Calculated properties

Formula & Space group & Case & expt. & Theory & Remark & Result \\
\hline
Ca2MnIrSi2 & P4/nmm & - & - & a learned potential, on slabs that it relaxed and DFT didn't & - & Wulff-averaged surface energy from slabs optimized by a machine learning interatomic potential without DFT relaxation 1.01 J/m2; area fraction of the dominant facet family in the Wulff shape (MLIP-relaxed slabs, no DFT relaxation) 44 %; Wulff shape flatness (MLIP-relaxed slabs, no DFT relaxation) 1.91; equilibrium crystal shape (ECS) elongation from MLFF-relaxed slabs without DFT relaxation 1; equilibrium morphology sphericity (slabs optimised by ML potential, not by DFT) 0.86 \\
trigonal hafnium lead carbide Hf9Pb3C7 & P3m1 & nonmagnetic calculation & - & r2SCAN+rVV10 & - & formation enthalpy -0.90 eV per atom \\
monoclinic ordered PtI1.5Cl0.5 & P2_1 & - & - & r2SCAN meta-GGA & - & mass density 6.78 g/cm3; decomposition energy ΔEd (compound minus competing phases) 16 meV/atom; energy of cohesion 3.02 eV per atom \\
hexagonal ordered Cd0.75Zn0.25 & P6_3/mmc & - & - & r2SCAN, for its lowest face & - & surface energy γ 0.28 J/m2; workfunction ϕ 3.90 eV \\
tetragonal lead hafnium oxide Pb2HfO6 & P4_2/mnm & - & - & DD-RSH-CAM & - & bandgap calculated with the DD-RSH-CAM functional 3.27 eV \\
cubic rubidium lithium scandium chloride Rb2LiScCl6 & Fm-3m & - & - & r2SCAN+rVV10 & - & formation enthalpy -2.42 eV per atom \\
cubic LaMgNi4 intermetallic & F-43m & - & - & DFT (PBE) & - & net magnetization 0.00 μB per atom \\
spinel CdAl2S4 & - & - & CdAl2S4 (I-4): volume 22.82 Å³/atom (diffraction) & r2SCAN meta-GGA & - & volume 19.5 Å3/atom \\
zinc-doped GaP (dopant concentration 2×10¹⁶/cm³, strain +0.6%) & - & - & - & VASP (r2SCAN) & the next with an even envelope & energy separation to the next level 34.9 meV \\
hexagonal sodium hydride NaH & P6_3/mmc & - & NaH (Fm-3m): density 1.39 g/cm³ (298 K), cohesive energy 1.98 eV per atom & r2SCAN meta-GGA & - & mass density 1.43 g/cm3; decomposition energy ΔEd (compound minus competing phases) 58 meV/atom; energy of cohesion 1.94 eV per atom \\
cation-first junction between Al4AsSb3 and underlying GaIn3As4 held at −1% strain & - & - & - & DFT (PBEsol) & - & absolute barrier strain 1.93 % \\
tetragonal K2Na5O2Br2Cl & I4/mmm & - & - & r2SCAN meta-GGA & - & mass density 2.64 g/cm3; energy of cohesion 3.06 eV per atom \\